First-principles data

orthorhombic ordered Ta0.5Nb0.5NiSi (space group Pmn21), at 8 GPa / PET-MAD-S 1.6 (machine-learned potential) / V/N 12.8 Å³ per atom
FeCuC5N6O (space group I4mm), -0.8% biaxial strain in the (110) plane / MS1 / largest local magnetic moment (spin contribution) 0.742 μ_B
tetragonal Sn3TlY12 (space group P4/mmm) / SevenNet-0 (machine-learned potential) / Hill shear modulus 8.16 GPa / polycrystalline Young's modulus (Hill) 23.16 GPa / second-order elastic constant C11 52.48 GPa / second-order elastic constant C12 46.58 GPa / second-order elastic constant C13 45.36 GPa / second-order elastic constant C33 53.50 GPa
tetragonal AgIn4Ta5 (space group P4/mmm), at 16 GPa / LAK / density of states within about 0.2 eV of the Fermi energy 0.464 states/eV per atom
trigonal Co4TaW (space group P-3m1) / r²SCAN / density of states within about 0.4 eV of the Fermi energy 1.392 states/eV per atom / Hill shear modulus 131.2 GPa / second-order elastic constant C11 510.7 GPa / second-order elastic constant C12 195.9 GPa / second-order elastic constant C13 179.1 GPa / second-order elastic constant C33 499.8 GPa
rhombohedral O7SSn4 (space group R3), +4.5% shear strain between [0001] and [1-100] / PBEsol / E(ε) − E(0) 5.652 meV per atom / shear stress τ 3.287 GPa
rhombohedral S3Sb4 (space group R-3m) / rev-vdW-DF2 / ΔHf -0.22 eV atom⁻¹
trigonal Co3Cu4Ti3 (space group P3m1) / PET-OMat-S (machine-learned potential) (remark: without LO-TO splitting) / highest phonon wavenumber at q = 0 (without LO–TO splitting) 275 1/cm
monoclinic Au8InSn2 (space group C2/m), -1.5% biaxial strain in the (001) plane / PBEsol / calculated VBM–CBM gap 0.00 eV
cubic Lu2NO (space group Fd-3m) / SevenNet-l3i5 (machine-learned potential) / polycrystalline shear wave velocity 2.798 km/s / θD^el 395.1 K
tetragonal Br5Cs2HfI (space group I4mm), +1% biaxial strain in the (110) plane / r²SCAN / V/N 38.8 Å³ per atom
sellaite (F2Mg), -3% biaxial strain in the (001) plane, other dimensions held / PBEsol (remark: without LO-TO splitting) / highest phonon wavenumber at q = 0 (without LO–TO splitting) 560 1/cm [observed: unstrained F2Mg (P42/mnm): highest zone-centre phonon = 515 cm⁻¹ (polarized Raman scattering at room temperature)]